DFT results

Compound & Symmetry & Functional & Result & experiment \\
\hline
Li3AlGeO5 & Pna21 & DFT-HSE06 & calculated direct band gap 6.09 eV; bandgap calculated with spin–orbit coupling (SOC) 6.05 eV & - \\
H$_{3}$O$_{4}$SF & #62 & r2SCAN+rVV10 & calculated direct band gap 6.49 eV & - \\
PaCs$_{2}$I$_{5}$F & #107 & DFT-HSE06 & calculated direct band gap 3.22 eV & - \\
Sr4Ti3O10 & I4/mmm & GW (G0W0 from r2SCAN) & calculated direct band gap 4.10 eV; renormalisation factor Z at the valence-band maximum 0.74; quasiparticle weight at the conduction band minimum 0.75; bandgap calculated with spin–orbit coupling (SOC) 3.67 eV; calculated minimum direct band gap with spin-orbit coupling 4.08 eV & Sr4Ti3O10 (I4/mmm): band gap 3.39 eV (film, 49.3 nm, in the basal plane, ellipsometry and reflectivity) \\
copper iron bromide CuFeBr$_{4}$ & #82 & r2SCAN+U+rVV10 & calculated direct band gap 1.10 eV & - \\
barium aluminum hydride Ba$_{2}$AlH$_{7}$ & #15 & DFT-HSE06 & calculated direct band gap 4.17 eV; bandgap calculated with spin–orbit coupling (SOC) 4.00 eV & - \\
sodium silver zirconium sulfide NaAgZrS$_{3}$ & #11 & DFT-HSE06 & calculated direct band gap 2.17 eV; bandgap calculated with spin–orbit coupling (SOC) 2.15 eV & - \\
C6H6N4O3Pb & P-1 & DFT-HSE06 & calculated direct band gap 3.65 eV; bandgap calculated with spin–orbit coupling (SOC) 3.57 eV; calculated minimum direct band gap with spin-orbit coupling 3.63 eV & - \\
VSbSe$_{4}$ & #12 & DFT-HSE06 & calculated direct band gap 0.61 eV & - \\
gadolinium tantalum oxide GdTa$_{3}$O$_{9}$ & #12 & DFT-HSE06 & calculated direct band gap 4.30 eV; bandgap calculated with spin–orbit coupling (SOC) 4.00 eV & - \\
BiBaAtO$_{6}$ & #149 & DFT-HSE06 & calculated direct band gap 3.17 eV; bandgap calculated with spin–orbit coupling (SOC) 2.81 eV; calculated minimum direct band gap with spin-orbit coupling 2.81 eV & - \\
vanadium molybdenum oxide VMoO$_{5}$ & #85 & DFT-HSE06 & calculated direct band gap 3.17 eV & optical gap 0.9 eV (direct allowed plot, lower of two edges, photoacoustic spectroscopy) \\
Li2CuCo2O6 & C2/m & DFT-HSE06 & calculated direct band gap 1.40 eV & - \\
sodium gadolinium chloride Na$_{3}$GdCl$_{6}$ & #146 & DFT-HSE06 & calculated direct band gap 6.59 eV & - \\
Li4PoO5 & P-1 & DFT-HSE06 & calculated direct band gap 3.18 eV; bandgap calculated with spin–orbit coupling (SOC) 3.05 eV; calculated minimum direct band gap with spin-orbit coupling 3.21 eV & - \\
Mg$_{4}$Se$_{3}$S & #221 & DFT-HSE06 & calculated direct band gap 2.80 eV; bandgap calculated with spin–orbit coupling (SOC) 2.68 eV; calculated minimum direct band gap with spin-orbit coupling 2.68 eV & - \\
iron scandium chloride FeSc$_{7}$Cl$_{12}$ & #148 & DFT-HSE06 & calculated direct band gap 0.52 eV & - \\
NaTlV2Cl8 & R-3 & DFT-HSE06 & calculated direct band gap 3.46 eV; bandgap calculated with spin–orbit coupling (SOC) 3.46 eV & - \\
iron gallium oxide Fe$_{2}$GaO$_{4}$ & #15 & DFT-HSE06 & calculated direct band gap 1.15 eV & - \\
CrSb2F12 & P-1 & DFT-HSE06 & calculated direct band gap 2.67 eV; bandgap calculated with spin–orbit coupling (SOC) 2.67 eV & - \\
calcium bismuth platinum oxide Ca$_{2}$BiPtO$_{6}$ & #14 & DFT-HSE06 & calculated direct band gap 1.04 eV & - \\
thallium manganese chloride Tl$_{3}$MnCl$_{6}$ & #2 & DFT-HSE06 & calculated direct band gap 0.98 eV; bandgap calculated with spin–orbit coupling (SOC) 0.91 eV & - \\
cesium cobalt chloride Cs$_{2}$CoCl$_{4}$ & #62 & DFT-HSE06 & calculated direct band gap 4.72 eV & - \\
radium strontium sulfide Ra$_{3}$SrS$_{4}$ & #65 & DFT-HSE06 & calculated direct band gap 3.19 eV; bandgap calculated with spin–orbit coupling (SOC) 2.95 eV; calculated minimum direct band gap with spin-orbit coupling 2.95 eV & - \\